Simulation summary

Calculations on Ce4Mn4Si3Ge in I4mm with DFT-PBEsol yield a density of 7.183 g/cm³, a mean distance to the nearest neighbour of 2.518 Å, a lattice constant a of 5.819 Å, a lattice constant c of 12.80 Å, a mean distance from Si to its 4 nearest neighbours of 2.357 Å and a mean distance from Ge to its 4 nearest neighbours of 2.421 Å.
With PET-OMat-S (machine-learned potential), we obtain for Sc2Ni2Sn in Cmmm a shear modulus (Hill average) of 45.08 GPa, a Young's modulus (Hill average) of 116.6 GPa, a Poisson's ratio (Hill average) of 0.293, a longitudinal speed of sound in a polycrystal of 4.992 km/s, a transverse speed of sound in a polycrystal of 2.701 km/s and an elastic Debye temperature of 345.5 K.
Calculations on TiIrGe in P63/mmc with DFT-PBEsol (remark: without LO-TO splitting) yield a highest zone-center phonon frequency of 315 cm⁻¹.
With WC, we obtain for LaNbO4 in I41/a (+0.8% biaxial strain in the (001) plane) an energy relative to the unstrained cell of 1.365 meV/atom and a mean in-plane stress, positive in tension of 1.987 GPa.
With RPA@r2SCAN, we obtain for Zn2TiSnO6 in R3 a formation energy of -2.19 eV per atom.
With DFT (r2SCAN), we obtain for CoCu2 in P-62m (using the CoAl2 cell parameters) a mean distance to the nearest neighbour of 2.445 Å and a mean distance from the Cu site to its first shell of neighbours of 2.656 Å.
Calculations on CaAu4P2 in R-3m with DFT (r2SCAN) yield a density of 11.09 g/cm³, a mean distance to the nearest neighbour of 2.625 Å, a lattice constant a of 4.424 Å, a lattice constant c of 23.59 Å and a mean distance from the Au site to its first shell of neighbours of 2.849 Å.
Calculations on SrCaO2 in P4/mmm (under 4 GPa pressure) with DFT (r2SCAN) yield a lattice constant a of 3.500 Å, a lattice constant c of 4.946 Å, a density of 4.377 g/cm³, a mean distance to the nearest neighbour of 2.473 Å, a shortest distance from O to its first shell of neighbours of 2.473 Å and a longest distance from O to its first shell of neighbours of 2.475 Å.
Calculations on Ga2S3 in I41md with DD-r2SCANH yield a computed smallest direct gap of 4.493 eV. In experiments on Ga2S3 (Cc), the band gap is 3.2 eV.
With DFT (r2SCAN), we obtain for Be3Cd5S8 in R3m a density of 4.170 g/cm³, a mean distance to the nearest neighbour of 2.294 Å, a lattice constant a of 3.861 Å, a lattice constant c of 78.27 Å and a mean distance from the Be site to its 4 nearest neighbours of 2.248 Å.
With DFT (r2SCAN), we obtain for PdCu2 in Fd-3m a computed band gap of 0.00 eV.
With optPBE-vdW, we obtain for SrSbAsO6 in P312 a volume of 14.0 Å³ per atom.
Calculations on Cd4SnS5 in Imm2 with DFT-PBEsol yield a formation energy of -0.53 eV per atom.
Calculations on WNi in Cmcm with DFT (LDA) (remark: doubtful) yield a mean Fermi velocity of 3.800 10⁵ m/s.
Calculations on delafossite AgInO2 in R-3m ([1-100] axis strained uniaxially by -1.2%) with GW (G₀W₀@r2SCAN) yield a computed band gap of 1.69 eV. When unstrained AgInO2 (3-layer polytype, R-3m) is measured, the band gap is 2.05 eV (powder, diffuse reflectance).
Calculations on Cd4ZnS4Se in R3m with DFT-PBEsol yield a formation energy of -0.65 eV per atom.
Calculations on TaHfC in P-1 with DFT-PBEsol (remark: doubtful: the cell's symmetry or starting geometry may have kept it from a lower structure) yield a lattice constant a of 3.150 Å, a lattice constant b of 5.512 Å, a lattice constant c of 5.932 Å and a mean distance to the nearest neighbour of 2.194 Å.
With vdW-DF-C09, we obtain for In3Al4P7 in R3m a hole mass (harmonic mean over directions) of 0.291 m_e.
With DFT-PBEsol, we obtain for LaYCu2 in Fm-3m a bulk modulus of 68 GPa.
With PET-MAD-S 1.6 (machine-learned potential), we obtain for In2Al2N3As in Cm a volume of 15.5 Å³ per atom.
Calculations on LuTaN2O in Pmc21 with r2SCAN+rVV10 yield a mean electron effective mass of 0.62 electron masses.
Calculations on ZrWS4 in Cm with GFN1-xTB (tight binding) (remark: doubtful: it relaxed to a cell whose proportions differ from the given one's by over 8%) yield a bulk modulus of 54 GPa.
With HSE06+D3, we obtain for LiI in P-3m1 ([1-100] axis strained uniaxially by -1%) a computed band gap of 5.23 eV. Measurements on unstrained LiI (Fm-3m) find a band gap of 6.4 eV.
Calculations on MgMn2NAs in Cmcm with DFT-PBEsol yield a density of 6.208 g/cm³, a mean distance to the nearest neighbour of 1.970 Å, a lattice constant a of 3.066 Å, a lattice constant b of 11.33 Å, a lattice constant c of 6.872 Å and a mean distance from the Mg site to its 4 nearest neighbours of 2.315 Å.
Calculations on Rh2CuAl in P4/mmm with DFT (r2SCAN) yield a resistivity at 300 K of 13.9 μΩ cm.
Calculations on Co4Ni in Immm (-1.2% biaxial strain in the (100) plane) with MS0 yield a density of states within about 0.2 eV of the Fermi level of 0.653 states/eV per atom, a spin polarisation near the Fermi level of -52.59 % and a largest spin moment on one atom of 1.762 μB.
With DD-RSH-CAM, we obtain for InAlP2 in P-4m2 a computed band gap of 2.28 eV. Experimentally, Al0.5In0.5P (alloy, F-43m) has a smallest direct gap of 2.61 eV (film, 6e+17 carriers per cm³, p-type cladding layer in laser structure, photoreflectance).
Calculations on Cs3NaAu4 in Pm-3m with PET-MAD-S 1.6 (machine-learned potential) yield a lowest optical phonon at the zone centre (negative if imaginary) of -51.02 cm⁻¹.
Calculations on CaHe2SnF6 in Fm-3m with PET-MAD-S 1.6 (machine-learned potential) (remark: without LO-TO splitting) yield a highest zone-center phonon frequency of 603 cm⁻¹.
Calculations on CoZn2 in P-3m1 with hybrid DFT (HSE06) yield a formation energy of -0.07 eV per atom.
With MS-PBEl, we obtain for YAu2Al in Fm-3m a volume of 19.5 Å³ per atom.
With PET-OMAD-S (machine-learned potential), we obtain for YAu2Ge2 in I4/mmm (using the YPd2Ge2 cell parameters) (remark: without LO-TO splitting) a highest zone-center phonon frequency of 336 cm⁻¹.